Simulation summary

EAM (force field) gives FePt₄Ni₂Pd (Pm, #6) a mean atomic volume of 13.3 Å3/atom.
LDA (VWN) predicts that Os₄Ni₅ (I4/mmm, #139) has an electronic density of states near the Fermi level (within about 0.2 eV) of 1.212 states/eV per atom.
LDA predicts that H₃PO₄ (Cm, #8) (at 2 GPa) (remark: doubtful: it relaxed to a cell whose proportions differ from the given one's by over 8%) has a mean atomic volume of 7.4 Å3/atom. Experiment gives H3PO4 (P212121) at ambient pressure a volume of 8.90 Å³/atom (295 K, diffraction).
PBEsol gives V₃In (Cmcm, #63) a mean atomic volume of 14.9 Å3/atom.
r2SCAN+rVV10 predicts that C8H24Cl2CuN4O8 (P-1) (remark: doubtful: the cells may be in different spin or electronic states, so their differences needn't come from the stated change) has a calculated bandgap energy of 1.61 eV.
MACE-MPA-0 (machine-learned potential) gives PdIn (P6/mmm, #191) a mean atomic volume of 21.3 Å3/atom.
r2SCAN+rVV10 predicts that ZrTa2SnSe8 (P2/m) (-1% uniaxial strain along [010]) has an E_strain of 0.938 meV atom⁻¹ and a uniaxial stress σ (positive in tension) of -1.185 GPa.
B3LYP gives Ag₂ZnSiSSe₃ (Cm, #8) (-2.4% biaxial strain in the (001) plane) a calculated smallest direct gap of 2.313 eV.
HISS predicts that RhSn₄ (P3₁21, #152) (at 1 GPa) has a calculated bandgap energy of 0.00 eV.
r2SCAN+rVV10 gives TiW4Se10 (P-3m1) an electronic density of states near the Fermi level (within about 0.4 eV) of 0.427 states/eV per atom.
PBEsol predicts that MnFe₂Si₃ (Cmmm, #65) has a bulk elastic modulus of 189 GPa.
PET-OMat-S (machine-learned potential) predicts that YPd4Cu2Si (R-3m) (-0.75% biaxial strain in the (0001) plane) has a mean atomic volume of 15.4 Å3/atom.
HSE06 predicts that SrPbMgH₆ (P3m1, #156) (+2.4% shear strain between [0001] and [1-100]) has a mean nearest-neighbour (NN) spacing of 2.044 angstrom, a d_min(Mg–first shell) of 1.885 angstrom and a maximum distance from Mg to its first-shell neighbors of 2.118 angstrom.
N12-SX predicts that ordered LiCdP₀.₅Sb₀.₅ (R3m, #160) has a calculated bandgap energy of 0.48 eV.
MVS predicts that cubic pyrochlore Ca₂Ta₂O₇ (+0.5% uniaxial strain along [110]) has an effective mass of electrons of 0.72 m_e.
PBEsol predicts that CuAu-type NbIr (+1% uniaxial strain along [001]) (remark: doubtful: two programs disagree under PBEsol) has a refractive index at 589 nm of 4.159 and an Im(ñ) at 589 nm of 3.358.
optB88-vdW gives alpha-UCdO₄ a calculated bandgap energy of 1.89 eV.
OFR2 gives YScCTe (P6₃mc, #186) an electronic density of states near the Fermi level (within about 0.2 eV) of 0.192 states/eV per atom.
LDA gives Ta3AgAu2Zn6 (Cmmm) an electronic density of states near the Fermi level (within about 0.4 eV) of 0.381 states/eV per atom.
r2SCAN+SOC gives PuB₁₂ (Fm3̄m, #225) an electronic density of states near the Fermi level (within about 0.4 eV) of 0.158 states/eV per atom, a largest atomic spin magnetic moment of 4.251 μ_B and a maximum absolute site-resolved orbital moment m_orb of 1.095 μ_B.
r2SCAN-L predicts that In₂CoNiSn₂ (R3m, #160) (-0.8% biaxial strain in the (11-20) plane) has an electronic density of states near the Fermi level (within about 0.2 eV) of 0.569 states/eV per atom.
PET-OMat-S (machine-learned potential) gives V₅Pd₂ (I4/mmm, #139) a G_VRH of 37.44 GPa, a Hill Young's modulus E_H of 104.7 GPa, a c11 of 224.7 GPa, a c12 of 146.7 GPa, a c13 of 144.9 GPa and a c33 of 216.0 GPa.
HSE06 gives Mg₃In₂O₆ (R3m, #160) a c13 of 82.38 GPa, a c33 of 198.8 GPa, a c44 of 57.18 GPa, a Poisson's ratio (Voigt–Reuss–Hill average) of 0.329, a longitudinal acoustic velocity (polycrystalline average) of 6.651 km s⁻¹ and a polycrystalline transverse sound velocity of 3.359 km s⁻¹.
PBEsol gives SrBa2Te3 (P-3m1) (on the lattice of SrPb2Te3) a calculated smallest direct gap of 1.532 eV.
HSE06 gives RhAgCu₆ (Pmm2, #25) an electronic density of states near the Fermi level (within about 0.4 eV) of 0.367 states/eV per atom.
PBEsol predicts that GdCN2F (Cmcm) has a formation energy of -1.71 eV/atom.
HSE06 gives Y3LuSc2O9 (P3m1) a calculated bandgap energy of 4.94 eV.
OFR2 predicts that MgLaNO (Pca21) (remark: doubtful) has an effective mass of electrons of 1.19 m_e.
PET-OMat-S (machine-learned potential) predicts that HfTi₂Pt₄Sb₄ (Ama2, #40) has a formation energy of -0.75 eV/atom.
MACE-MPA-0 (machine-learned potential) gives Sr₃RuO₆ (C2/m, #12) a wavenumber of the lowest-lying optical phonon at the Brillouin zone centre (negative if imaginary) of 62.93 cm^-1.
HSE06 gives Fe₂Ga₂O₅ (P3̄m1, #164) (no spin) a calculated bandgap energy of 0.00 eV.
PBEsol gives Au₂Cr₂O₇ (C2/m, #12) (on the lattice of Ag2Cr2O7) a calculated bandgap energy of 0.00 eV.